DFT results

formula & symmetry & system & expt. & method & remark & result \\
\hline
Li2ClF & P4/mmm & (110) surface, 21.2 Å film & - & r²SCAN+D3(BJ) & - & specific surface energy -0.12 J m⁻² \\
boron arsenide (BAs) & P-6m2 & - & BAs (zinc blende, F-43m): smallest direct gap = 4.12 eV (300 K, spectroscopic ellipsometry) & r2SCAN meta-GGA & - & calculated lowest direct bandgap 0.876 eV \\
WMoN2 & P3m1 & (11-20) surface, 8.7 Å film & - & DFT (PBE) & - & density of electronic states g(E) within roughly 0.2 eV on either side of the Fermi level 0.556 states/eV per atom \\
SiGe3 & P-4m2 & - & - & GFN1-xTB (tight binding) & - & highest zone-center phonon frequency of the computed cell 317.5 cm^-1; mixing energy relative to Ge and Si in the Fd-3m structure -35.02 meV atom⁻¹ \\
zincblende aluminum phosphide & F-43m & (1 1 0) slab, thickness t = 9.7 Å & bulk AlP (F-43m): band gap = 2.45 eV (300 K) & DFT-LDA & - & calculated bandgap 0.94 eV \\
GaAlN2 & R3m & (11-20) surface, 6.3 Å film & - & PBE+D4 & - & ionization energy 5.75 eV \\
InGa2Al2Sb5 & R3m & - & - & DFT (PBE) & - & formation enthalpy -0.14 eV/atom \\
chromium arsenide (CrAs) & Pnma & (1 0 0) slab, thickness t = 5.6 Å & - & r2SCAN meta-GGA & doubtful: the cells may differ in a second way, such as a distortion that only some of them made, so their differences needn't come from the stated change & density of electronic states g(E) within roughly 0.2 eV on either side of the Fermi level 0.488 states/eV per atom; spin polarization near the Fermi level 95.37 %; highest spin magnetic moment among all atomic sites 3.377 Bohr magnetons \\
TaNb2Se6 & C2/m & sheet, 2 layers & - & PBE+D3(BJ) & - & calculated bandgap 0.00 eV \\
RuCoSi2 & P21 & - & - & SevenNet-0 (machine-learned potential) & - & formation enthalpy -0.63 eV/atom \\
PdNi & R-3m & - & - & DFT (PBEsol) & - & density of electronic states g(E) within roughly 0.2 eV on either side of the Fermi level 1.593 states/eV per atom; mean Fermi speed 2.931 10⁵ m/s; spin polarization near the Fermi level -77.27 %; highest spin magnetic moment among all atomic sites 0.834 Bohr magnetons \\
TiVN2 & P4/mmm & (110) surface, 8.3 Å film & - & DFT-LDA & - & workfunction 3.74 eV \\
tetragonal strontium hafnate & I4/mcm & - & SrHfO3 (Pnma): static permittivity = 28 (single crystal) & DFT (PBE) & - & total (electronic + ionic) dielectric constant 38.9 \\
tetragonal barium metaplumbate & - & - & BaPbO3 (C2/m): volume = 15.47 Å³/atom (diffraction) & SevenNet-l3i5 (machine-learned potential) & - & V/N 16.5 Å^3/atom \\
C & I41/amd & P substituting for C, under -1% of biaxial strain in the (001) plane, 1 in 32 & - & RPBE & doubtful: it includes the strain energy of another functional's geometry & substitution energy 7.00 eV \\
W2MoTe3SSe2 & - & nanosheet & - & revTPSS & - & harmonic average of the effective mass of holes over crystal directions 0.560 m_e; enthalpy of mixing from the two-dimensional end members W2MoS4Se2 and W2MoTe4Se2 of the same structure type 17.04 meV atom⁻¹ \\